Experimentally, Co2FeSn (Fm-3m) has a saturation moment per atom of 1.295 μB (film, 5 K, magnetometry). When Heusler Co2FeSn in Fm-3m is calculated with HSE06 hybrid DFT, the total magnetic moment per atom is 1.50 μB per atom.
When orthorhombic SiGe in I212121 is calculated with r2SCAN meta-GGA, the calculated smallest direct gap is 0.903 eV.
As measured, SrTeO4 (Pbcn) has a volume of 15.40 Å³/atom (295 K, diffraction). We ran DFT (PBEsol) on rhombohedral SrTeO4 in R-3m and found that its V/N is 12.7 Å^3/atom.
We ran r2SCAN meta-GGA on HfCu4Pt in F-43m and found that its V/N is 13.2 Å^3/atom.
We ran r2SCAN meta-GGA on tetragonal NbPtSi2 in P4/nmm and found that its N(E) within ~0.2 eV of EF is 0.483 states/eV per atom.
When XeF2 (solid, I4/mmm) at ambient pressure is measured, a = 4.32, c = 7.02 Å and the density is 4.3 g/cm³ (tetragonal). When tetragonal XeF2 in I4/mmm (at a pressure of 6 GPa) is calculated with HSE06+D3, the a-axis lattice constant is 3.892 Å, the length of lattice vector c is 6.874 Å, the mass density is 5.399 g cm⁻³, the average nearest-neighbour interatomic distance is 1.990 Å, the smallest first-neighbour distance of fluorine is 1.990 Å and the longest F–X distance (X = first-shell neighbor) is 1.990 Å.
Experimentally, Mn2CoAl (F-43m) has a saturation moment per atom of 0.5 μB (polycrystal, 5 K, SQUID magnetometry). We ran r2SCAN meta-GGA on cubic Mn2CoAl in F-43m (remark: doubtful: the run may have ended in a false, metastable or unconverged electronic or spin state) and found that its total magnetic moment per atom is 2.00 μB per atom.
When trigonal SrPtWO6 in P312 is calculated with r²SCAN+D3(BJ)-ATM, the calculated band gap Eg is 2.23 eV.
When NaMg2Cd2P3 in R-3m is calculated with MACE-MPA-0 (machine-learned potential), the compression modulus is 46 GPa.
When hexagonal SrHgSi in P63/mmc is calculated with HSE06 hybrid DFT, the formation energy per atom is -0.44 eV/atom.
When tetragonal Hf3ZrC4 in I4/mmm is calculated with DFT-LDA, the N(E) within ~0.2 eV of EF is 0.141 states/eV per atom.
We ran vdW-DF-cx on ScTi5 in P-62m and found that its N(E) within ~0.2 eV of EF is 1.029 states/eV per atom.
We ran BEEF-vdW on rhombohedral PbCdSTe in R3m (remark: without LO-TO splitting) and found that its highest optical phonon frequency at Γ is 210 cm-1.
When hexagonal ScTa3 in P63/mmc is calculated with HSE06 hybrid DFT, the calculated band gap Eg is 0.00 eV.
We ran PET-OMAD-S (machine-learned potential) on monoclinic Mg2CdC3N6 in C2/m and found that its isotropic average of the lattice thermal conductivity tensor at room temperature is 6.105 W/mK and its isotropic average of the lattice thermal conductivity tensor at room temperature in the absence of isotopic disorder is 6.162 W/mK.
When cubic WO3 is calculated with DFT (PBEsol), the wavenumber of the lowest-lying optical phonon at the Brillouin zone centre (negative if imaginary) is -249.4 cm-1.